Within DFT-r2SCAN, Ni3ScF15 in C2 (no spin) is found to have a theoretical electronic band gap of 0.1 eV.
Within DFT-r2SCAN, Cs3GeTeS3 in C2/m is found to have a theoretical electronic band gap of 1.0 eV.
W7Ge3 in P4/mmm (non-spin-polarized) was studied in DFT-r2SCAN, where its theoretical electronic band gap equals 0.0 eV.
Within DFT-HSE06, Ag2CuF6 in P2/m is found to have a theoretical electronic band gap of 1.9 eV.
SbAs in Pmna was studied in r2SCAN+rVV10, where its theoretical electronic band gap equals 0.0 eV. When SbAs (R3m) is measured, the band gap is 0 eV (metallic, no gap).
VOSe in P2_1/c was studied in r2SCAN+rVV10, where its theoretical electronic band gap equals 0.2 eV.
MoOBr2 in C2/c was studied in HSE06+D3, where its theoretical electronic band gap equals 1.6 eV.
Within DFT-HSE06, CsFeO2 in P2_13 is found to have a theoretical electronic band gap of 4.9 eV.
BaMoAgP3 in P4/mmm was studied in DFT-r2SCAN, where its theoretical electronic band gap equals 0.0 eV.
Within DFT-r2SCAN, Gd3In5O12 in P-6m2 is found to have a theoretical electronic band gap of 1.4 eV.
Mn2Ga2C in P6_3/mmc was studied in DFT-r2SCAN, where its theoretical electronic band gap equals 0.0 eV.
Within DFT-PBEsol, Ni2Pd3 in R-3m is found to have a theoretical electronic band gap of 0.0 eV.
Within DFT-r2SCAN, MgFeIr2 in Fm-3m is found to have a theoretical electronic band gap of 0.0 eV.
Within DFT-HSE06, BeCN2 in Pc is found to have a theoretical electronic band gap of 3.1 eV.
Within DFT-HSE06, BaMn3FeF11 in P63 is found to have a theoretical electronic band gap of 2.4 eV.
ordered BiSbTe0.5Se2.5 in P-1 was studied in DFT-HSE06, where its theoretical electronic band gap equals 0.7 eV.
Within r2SCAN+rVV10, Ru2WO7 in P2_1 is found to have a theoretical electronic band gap of 0.2 eV.
Li(CF4)3(PF6) in P-1 was studied in GW (G0W0 from r2SCAN), where its theoretical electronic band gap equals 14.0 eV.
Within DFT-r2SCAN, BaY2Te4 in P2/m (no spin) is found to have a theoretical electronic band gap of 1.0 eV.
Within DFT-HSE06, Zn9Be2Mn2As2Te10 in P3m1 is found to have a theoretical electronic band gap of 0.1 eV.
RuAl2Sn4 in Pmma was studied in DFT-r2SCAN, where its theoretical electronic band gap equals 0.0 eV.
Within r2SCAN+rVV10, ZnScInSe4 in I4/mcm is found to have a theoretical electronic band gap of 0.0 eV.
Within DFT-HSE06, Cr2SiO4 in Fddd is found to have a theoretical electronic band gap of 3.9 eV.
TlAgSe in Pnma was studied in HSE06 with spin-orbit coupling, where its theoretical electronic band gap equals 1.0 eV.
Within r2SCAN+rVV10, HfTi4Se10 in P-3m1 is found to have a theoretical electronic band gap of 0.0 eV.
LiAg4Fe3F14 in R-3m was studied in DFT-HSE06, where its theoretical electronic band gap equals 2.2 eV.
Within r2SCAN+rVV10, Hf4MnCo3 in Im-3m is found to have a theoretical electronic band gap of 0.0 eV.
Within DFT-r2SCAN, PtAu2O5 in Pmma is found to have a theoretical electronic band gap of 0.0 eV.
TiTaMn3Co in P6_3mc (non-spin-polarized) was studied in DFT-r2SCAN, where its theoretical electronic band gap equals 0.0 eV.
Rb3Hg3Cd in C2/m was studied in DFT-HSE06, where its theoretical electronic band gap equals 0.0 eV.
Within DFT-HSE06, SrC2 in P2 is found to have a theoretical electronic band gap of 0.7 eV.
Within rev-vdW-DF2, ordered ThHf0.5Zr1.5Se3S3 in P1 is found to have a theoretical electronic band gap of 1.2 eV.